Calculated properties

Crystal; Space group; Functional; Remark; Energy of formation [eV per atom]; experimental value
Al2PtRh; P4/mmm, tetragonal; GGA-PBEsol; -; -1.0; -
InI; P63/mmc, hexagonal; GGA-PBE; -; -0.8; InI (Cmcm): formation enthalpy -116.3 kJ/mol (298 K)
AlSc2C2; I4/mmm, tetragonal; r2SCAN+rVV10; -; -0.6; -
ordered In0.5Ga0.5As0.5P1.5; P3m1, trigonal; LAK; doubtful: it includes the strain energy of another functional's geometry; -0.1; -
AgScS2; P3m1, trigonal; WC; doubtful: it includes the strain energy of another functional's geometry; -1.3; -
TiMo2; I4/mmm; r²SCAN; -; -0.2; -
Pt2Mo5Ti; P-4m2, tetragonal; GGA-PBE; doubtful: it includes the strain energy of another functional's geometry; -0.2; -
CoCuAg2; Fm-3m; PET-OMat-S (machine-learned potential); -; 0.4; -
ordered Sc0.5Ga0.5N; R-3m, rhombohedral; SCAN; -; -1.2; -
In2PAs; R-3m; GGA-PBEsol; -; 0.0; -
AlCuTi2; P4/mmm, tetragonal; PET-OMAD-S (machine-learned potential); -; -0.2; -
AlScP2; P3m1, trigonal; GGA-PBEsol; -; -0.7; -
rock salt HfC; -; r²SCAN; -; -1.2; formation enthalpy -54.2 kcal/mol (298 K)
Ag2BaS2; P-3m1, trigonal; r²SCAN; doubtful: it includes the strain energy of another functional's geometry; -1.0; -
CuScS2; P3m1, trigonal; PET-OMAD-S (machine-learned potential); -; -1.4; -
ordered Ta0.5Nb0.5N; Pmm2, orthorhombic; r²SCAN; -; -1.3; -
SbGa3P4; I-42m; GGA-PBEsol; -; -0.1; -
fluorite-type Al2Pt; -; GGA-PBE; -; -0.9; formation enthalpy -252 kJ/mol, or -0.8706 eV/atom (quoted from the de Boer and Pretorius compilations)
TaZrC2; P4/mmm, tetragonal; SCAN; doubtful: it includes the strain energy of another functional's geometry; -0.8; -
AlNiAgTi; P4mm, tetragonal; GGA-PBE; -; -0.3; -
ordered Ba0.75Sr0.25; Fm-3m, cubic; PBE+D3; doubtful: it includes the strain energy of another functional's geometry; 0.0; -
Al2RhTi; P-6m2, hexagonal; WC; doubtful: it includes the strain energy of another functional's geometry; -0.5; -
AlLiGe; P4/nmm, tetragonal; r²SCAN; -; -0.3; -
HfTiC; R3m; GGA-PBE; -; -0.7; -
MgGeAs2; I-42d, tetragonal; GGA-PBEsol; -; -0.2; -
PbS; P42/mmc; GGA-PBEsol; -; -0.1; PbS (cubic, Fm-3m): formation enthalpy -98.3 kJ/mol (298 K)
Ga3PN2; I-4m2, tetragonal; GGA-PBEsol; -; -0.4; -
EuGe2-type CaSi2; P-3m1, trigonal; GGA-PBE; -; -0.4; CaSi2 (R-3m): formation enthalpy -151.04 kJ/mol
ordered Zr0.25Ti0.75NiSn; P-43m, cubic; GGA-PBE; -; -0.6; -
BAlN2; P-4m2, tetragonal; GGA-PBEsol; -; -1.1; -
TaHfCN; P4/mmm; PET-OMat-S (machine-learned potential); -; -1.2; -
Sn2Ga3Ca3GeH3; R3, rhombohedral; GGA-PBEsol; -; -0.4; -